Simulation summary

Crystal & Space group & Case & Functional & Remark & Result & measured \\
\hline
Hg7Cd8AuTe8Se8 & P1 & - & r2SCAN+rVV10 & - & bulk modulus K 48 GPa & - \\
AgGd$_2$Os & P4/mmm & - & DFT (r2SCAN) & - & bulk modulus K 84 GPa & - \\
HfRh3B & Pm-3m & (211) surface & DFT (r2SCAN) & - & surface energy σ 2.41 J/m2 & - \\
Bi$_{24}$NbS$_{48}$Sb$_7$ & P1 & - & r2SCAN+rVV10 & - & total magnetic moment per atom 0.00 Bohr magnetons per atom & - \\
In5Bi2Te & I4/mcm & (211) surface & r2SCAN+rVV10 & - & surface energy σ 0.44 J/m2 & - \\
CdNSc$_2$ & P6$_3$/mmc & - & DFT (r2SCAN) & - & Wulff-shape surface energy Σγ_hkl A$_{hkl}$/ΣA_hkl 1.25 J/m2; area fraction of the dominant facet family in the Wulff shape 41 %; flatness of the Wulff polyhedron 1; crystal elongation from the Wulff construction 1.12; degree of sphericity of the equilibrium crystal habit 0.93; ΔE$_f$ (5 nm particle) -0.995 eV/atom & - \\
μ-Fe$_6$Nb$_7$ & - & - & DFT (r2SCAN) & - & atomic volume 15.0 A^3/atom & - \\
BiSc16In15S48 & P1 & - & HSE06+D3 & - & total magnetic moment per atom 0.00 Bohr magnetons per atom & - \\
Ba$_2$O$_5$Sb$_2$ & P2$_1$/m & - & hybrid DFT (HSE06) & - & calculated lowest direct bandgap 3.40 eV; calculated SOC-corrected band gap 3.40 eV; density 5.21 g/cm^3; signed distance to the hull of all other phases (positive above) -44 meV/atom & - \\
C$_3$O$_3$Rb & C2/m & - & hybrid DFT (HSE06) & - & calculated lowest direct bandgap 1.55 eV; calculated SOC-corrected band gap 1.55 eV & - \\
MgO$_5$Zn$_4$ & P3m1 & - & the study of doping limits (r2SCAN+rVV10, against HSE06's band edges) & - & lowest Fermi level attainable by p-type doping, referenced to the VBM -0.03 eV & - \\
In$_2$Se$_4$Te & I4/m & As on the Te site (AsTe) & r2SCAN+rVV10, against HSE06's band edges & - & E$_C$ − E$_D$ 1.42 eV; acceptor CTL w.r.t. VBM 1.43 eV; deepest defect energy level (above the VBM or below the CBM, whichever is closer) 0.63 eV & - \\
β-As$_2$Ni$_2$O$_7$ & C2/m & - & r2SCAN+U & - & atomic volume 11.6 A^3/atom & As2Ni2O7 (P1): volume 11.44 Å³/atom (295 K, diffraction) \\
(011)-oriented La$_2$Ru surface & Pnma & - & DFT (r2SCAN) & - & surface energy σ 0.80 J/m2 & - \\
Zr4RuPd & P4/mmm & - & DFT (r2SCAN) & - & rigidity modulus 56 GPa; Young's modulus E 149 GPa & - \\
IrSr$_2$Zn & R3m & - & r2SCAN+rVV10 & - & formation enthalpy -0.30 eV/atom & - \\
GaN$_3$Zr$_4$ & P6$_3$/mmc & H interstitial defect (H$_\text{i}$) & DFT (r2SCAN) & - & interstitial hydrogen binding energy -0.05 eV; excess volume of the cell with one added H atom over the pristine cell 0.6 Å3; ΔM$_{tot}$ of the cell on adding one H atom 0.00 Bohr magnetons & - \\
Pb3Ge & P-4m2 & (211) surface & r2SCAN+rVV10 & - & surface energy σ 0.38 J/m2 & - \\
CuGeZr$_4$ & I422 & - & DFT (r2SCAN) & - & atomic volume 19.6 A^3/atom & - \\
MoCr7 & R-3m & - & DFT (PBEsol) & - & bulk modulus K 278 GPa & - \\
(11-1)-oriented Li$_3$O$_6$SbZn$_2$ surface & C2/m & - & DFT (r2SCAN) & - & ionisation energy 6.35 eV & - \\
(010)-oriented Ba$_5$O$_2$Sb$_2$ surface & Pnma & - & DFT (r2SCAN) & - & surface energy σ 0.39 J/m2 & - \\
Y2PS & I41/amd & no spin & r2SCAN+rVV10 & - & density 4.58 g/cm^3; cohesive energy E$_c$ 6.00 eV/atom; DOS(E$_F$) 0.288 per eV per atom & - \\
LiNbO3-type O$_3$SnZn & - & Be interstitial defect (Be$_\text{i}$) & a hydrogen-like model (on r2SCAN's band mass) & a hydrogen-like estimate & E$_C$ − E$_D$ 0.01 eV; deepest defect energy level (above the VBM or below the CBM, whichever is closer) 0.05 eV & - \\